Q: What does LDA give for thallium bismuth sulfide (R-3m) (at 2 GPa)?
A: The calculated band gap is 0.00 eV.
In the lab, TlBiS2 (R-3m) at ambient pressure shows a band gap of 0.4 eV.

Q: What does HSE03 give for wurtzite ZnS (P63mc) (-0.8% biaxial strain in the (0001) plane)?
A: The calculated band gap is 3.33 eV.
In the lab, unstrained ZnS (2H, P63mc) shows a band gap of 3.91 eV (2 K, gap at Gamma).

Task: estimate the GGA-PBEsol result for ordered Zn<sub>0.75</sub>Cd<sub>0.25</sub>S (P-43m).
Answer: calculated band gap 1.72 eV
Experiment gives Zn0.75Cd0.25S (alloy, P63mc) a band gap of 3.2 eV (film, optical absorption).

Task: estimate the WC result for wurtzite GeC (P63mc) (at 1.5 GPa).
Answer: calculated band gap 2.27 eV

Q: What does GGA-PBEsol give for RhCu (P3m1) (on the lattice of AlCu)?
A: The calculated band gap is 0.00 eV.

Task: estimate the PBE0 result for diamond (carbon) (+1.6% uniaxial strain along [001], other dimensions held).
Answer: calculated band gap 5.82 eV
In the lab, C (diamond, Fd-3m) shows a band gap of 5.45 eV (undoped).

Q: What does GW (G0W0 from PBE) give for SrAlSiH (P3m1) (-1.5% biaxial strain in the (0001) plane)?
A: The calculated band gap is 1.07 eV.
When unstrained SrAlSiH (P3m1) is measured, the optical gap is 0.63 eV (at an unstated temperature, by optical absorption).

Task: estimate the HSE06@PBE result for In<sub>2</sub>AlN<sub>3</sub> (I-4m2) (+3.6% uniaxial strain along [001], other dimensions held).
Answer: calculated band gap 1.29 eV

Task: estimate the HSE06@PBE result for CaCN2 (R-3m) (at 8 GPa).
Answer: calculated band gap 5.10 eV

Task: estimate the LDA result for Ti2AlC MAX phase (P63/mmc) (-2% biaxial strain in the (0001) plane).
Answer: calculated band gap 0.00 eV
Experimentally, unstrained Ti2AlC (MAX phase, P63/mmc) has a band gap of 0 eV (a metal, no gap).

Q: What does GGA-PBEsol give for Al<sub>3</sub>PAs<sub>2</sub> (P3m1) (+2% biaxial strain in the (10-10) plane)?
A: The calculated band gap is 1.07 eV.

Q: What does HSE06@PBE give for rhombohedral lanthanum aluminate?
A: The calculated band gap is 5.72 eV.
As measured, it has a band gap of 5.6 eV (perovskite).

Task: estimate the GGA-PBE result for rock-salt SrS (Fm-3m).
Answer: calculated band gap 2.55 eV
As measured, it has a band gap of 4.1 eV.

Task: estimate the GGA-PBE result for O3-sodium cobalt oxide (R-3m).
Answer: calculated band gap 0.98 eV

Task: estimate the HSE06@PBE result for BeZnSeTe (R3m) (+3% uniaxial strain along [0001]).
Answer: calculated band gap 2.21 eV

Q: What does WC give for Zn2STe (P3m1)?
A: The calculated band gap is 0.21 eV.
As measured, ZnS0.5Te0.5 (alloy) has a band gap of 2.36 eV.

Q: What does GW (G0W0 from PBE) give for zinc-blende AlAs (F-43m)?
A: The calculated band gap is 1.98 eV.
Experiment gives it a band gap of 2.16 eV (approximate).

Task: estimate the GW (G0W0 from PBE) result for zinc-blende cadmium selenide (F-43m).
Answer: calculated band gap 1.27 eV
In the lab, it shows a band gap of 1.7 eV (sphalerite, 300 K, direct).

Task: estimate the HSE06@PBE result for ordered AlP<sub>0.75</sub>As<sub>0.25</sub> (P-4m2).
Answer: calculated band gap 2.08 eV

Q: What does GW (G0W0 from PBEsol) give for antiperovskite K<sub>3</sub>OI (at 6 GPa)?
A: The calculated band gap is 3.07 eV.

Q: What does GGA-PBEsol give for YGa<sub>2</sub> (P6/mmm) (-0.75% biaxial strain in the (11-20) plane)?
A: The calculated band gap is 0.00 eV.
Experiment gives unstrained YGa2 (C32, P6/mmm) a band gap of 0 eV (a metal, no gap).

Q: What does HSE03 give for AlB<sub>2</sub>P<sub>3</sub> (Imm2)?
A: The calculated band gap is 0.89 eV.

Task: estimate the GW (G0W0 from PBEsol) result for lithium cyanamide (I4/mmm) (+2% uniaxial strain along [001], other dimensions held).
Answer: calculated band gap 5.95 eV

Task: estimate the HSE03 result for α-beryllium oxide (at 20 GPa).
Answer: calculated band gap 10.16 eV
Experiment gives BeO (wurtzite, P63mc) at ambient pressure a band gap of 10.5 eV (approximate value).

Task: estimate the GW (G0W0 from PBE) result for ordered AlAs<sub>0.5</sub>Sb<sub>0.5</sub> (P-4m2) (-0.75% biaxial strain in the (001) plane).
Answer: calculated band gap 1.34 eV

Q: What does HSE03 give for InGaSbP<sub>3</sub> (P3m1) (on the lattice of InGaAlP3)?
A: The calculated band gap is 0.00 eV.

Q: What does r²SCAN give for GaBP2 (P3m1)?
A: The calculated band gap is 0.58 eV.

Task: estimate the rSCAN result for gallium(III) sulfide (R-3c).
Answer: calculated band gap 1.11 eV
Experiment gives Ga2S3 (α) an optical gap of 3.42 eV (77 K).

Q: What does GGA-PBEsol give for rock-salt SrSe (Fm-3m)?
A: The calculated band gap is 2.02 eV.
Measurements on it find an optical gap of 3.73 eV (NaCl type, 300 K, absorption edge).

Task: estimate the GGA-PBEsol result for aluminum antimonide (F-43m) (at 8 GPa).
Answer: calculated band gap 0.92 eV
In experiments on AlSb (zincblende, F-43m) at ambient pressure, the band gap is 1.6 eV (0 K).

Q: What does LDA give for NbCu2Ir (P4/mmm)?
A: The calculated band gap is 0.00 eV.

Q: What does RPBE give for ZnTe (F-43m) (-0.5% biaxial strain in the (110) plane)?
A: The calculated band gap is 1.52 eV.
In the lab, unstrained ZnTe (F-43m) shows a band gap of 2.2 eV (approximate).